Calculated properties

When monoclinic Sc2GaAlO6 (Cm) is calculated with DFT-LDA, the ΔHf is -3.30 eV per atom. We ran GGA-PBE on Pb2Sn2S2TeSe (Pmm2) (+1% biaxial strain in the (001) plane) and found that its longest Se–X distance (X = first-shell neighbor) is 3.123 Å and its out-of-plane strain normal to (001) is -0.837 %. We ran MACE-MPA-0 (machine-learned potential) on cubic cesium lead trifluoride (Pm-3m) (+1.5% isotropic strain within the (001) plane) and found that its average volume per atom is 24.2 Å3/atom. Measurements on unstrained CsPbF3 (Pm-3m) find a volume of 22.12 Å³/atom (diffraction). When cubic Si (silicon) (Ia-3) is calculated with GGA-PBE, the density ρ is 2.519 g cm⁻³, the mean nearest-neighbour (NN) spacing is 2.343 Å, the lattice constant a is 6.666 Å and the shortest interatomic distance involving Si is 2.343 Å. As measured, it has a density of 2.559 g/cm³ (Si-III (gamma), cubic, metastable, after pressure release) and a = 6.64 Å (dense form, cubic). When tetragonal CdGaAlSe4 (I-4) (at the lattice parameters of ZnGaAlSe4) is calculated with HSE06 hybrid DFT, the calculated Eg (direct) is 2.938 eV. When monoclinic Ni3In2Sb2 (Cm) ((010) biaxial strain, ε∥ = +3%, ε⊥ = 0) is calculated with GGA-PBE, the density of states within about 0.2 eV of the Fermi energy is 0.488 states/eV per atom, the elastic strain energy is 19.52 meV atom⁻¹ and the mean in-plane stress σ∥ (positive = tensile) is 5.152 GPa. We ran GGA-PBE on orthorhombic SrMnOS (Pmmm) and found that its magnetization M is 1.00 μB/atom. We ran MACE-MPA-0 (machine-learned potential) on AuCu3-type YSn3 (at the lattice parameters of YIn3) and found that its Hill shear modulus is 19.24 GPa, its polycrystalline Young's modulus (Hill) is 53.49 GPa, its elastic tensor component C11 is 92.30 GPa, its elastic tensor component C12 is 75.30 GPa, its elastic tensor component C44 is 32.95 GPa and its polycrystalline Poisson's ratio ν (Hill average) is 0.390. We ran DFT-LDA on cubic perovskite strontium stannate (remark: doubtful: it includes the strain energy of another functional's geometry) and found that its ΔHf is -2.52 eV per atom. We ran r2SCAN+D3(BJ) on tetragonal AgZn2InSe4 (I-42m) and found that its calculated Eg (direct) is 0.835 eV. We ran WC on tetragonal Cd6S3Se2Te (P4/mmm) (under an applied pressure of 4 GPa) and found that its calculated band gap is 0.00 eV. We ran GGA-PBE on trigonal La2YLuO6 (P3m1) ((0001) biaxial strain, ε∥ = -2.25%, ε⊥ = 0) and found that its elastic strain energy is 17.03 meV atom⁻¹ and its mean in-plane stress σ∥ (positive = tensile) is -8.539 GPa. When cubic potassium cobalt trifluoride is calculated with GGA-PBEsol, the average volume per atom is 13.0 Å3/atom. Experimentally, it has a volume of 13.49 Å³/atom (diffraction). When rhombohedral PbSiGe2 (R3m) is calculated with SevenNet-0 (machine-learned potential) (remark: doubtful: it relaxed to a cell whose proportions differ from the given one's by over 8%; without LO-TO splitting), the highest-frequency Γ mode without LO–TO splitting is 336 cm^-1. We ran GGA-PBE on hexagonal GeO2 (germania) (P63/mmc) and found that its average volume per atom is 22.0 Å3/atom. In experiments on GeO2 (P42/mnm), the volume is 9.26 Å³/atom (diffraction). We ran r2SCAN meta-GGA on B2NP (P-4m2) and found that its ΔHf is -0.36 eV per atom.